DFT results

Compound	Symmetry	Theory	Remark	Calculated E_gap [eV]	experiment
Ge2O(BO3)2	C2	HSE	-	6.35	-
CoSnSi2	P-1	r²SCAN	-	0.00	-
Ba2La4Al3Ti2WO18	P-3	HSE	-	0.99	-
Sr2MgO2(SO4)	P21	r²SCAN	-	3.24	-
o-Fe3B	-	r²SCAN	-	0.00	-
Ta2PtSn3	Pmma	GGA-PBEsol	-	0.00	-
Sc4BBi2	P-3m1	r²SCAN	-	0.00	-
LaMnBi	P21/m	r2SCAN+rVV10	-	0.00	-
Ti3Mo2Mn4Al3C6	Cmcm	GGA-PBEsol	-	0.00	-
Co10Ge3Si3	P-62m	r²SCAN	-	0.00	-
LiZnP	F-43m	DD-RSH-CAM with spin-orbit coupling	-	1.97	band gap = 2.04 eV (half-Heusler)
Mg6Bi3As	P-3m1	HSE06 with spin-orbit coupling	-	0.13	-
PtAu2O5	P21/m	r2SCAN+rVV10	-	0.00	-
MgBe8C3N2	I-4m2	HSE	-	2.56	-
HgAuTe2	R-3m	r²SCAN	-	0.00	-
Ba2MnAuTe2F3	C2/m	HSE	-	1.90	-
Hf9Zr5Ge2O32	P-42m	HSE	-	5.97	-
Ag4RuO5	P-1	HSE	-	1.31	-
CoPd2Zn3	P4/mmm	GGA-PBEsol	-	0.00	-
CaMgGe	Pnma	r²SCAN	-	0.20	-
CaBi2ZrS6	C2	r²SCAN	-	2.03	-
NaNbF6	Fm-3m	HSE	-	7.64	-
Al7O2F17	C2/c	r²SCAN	-	5.76	-
Cu(SCN)2	P-1	rev-vdW-DF2	-	0.00	band gap = 1.3 eV (triclinic chain structure, powder, diffuse reflectance)
Zr3VB8	P6/mmm	r²SCAN	-	0.00	-
TmSc3O6	Ia-3	r²SCAN	4f levels left out	4.27	-
CsLiMgH4	R3m	r²SCAN	-	3.75	-
Sr2RuH6	Fm-3m	r2SCANh	-	3.40	-
VSnAs2	P21/m	r2SCAN+rVV10	-	0.00	-
CuMg2NiO4	Imma	r2SCAN+U	-	0.95	-
CaSn(CO3)2	P21	r²SCAN	-	4.12	-
Cs2RuO4	Pnma	HSE	-	2.70	-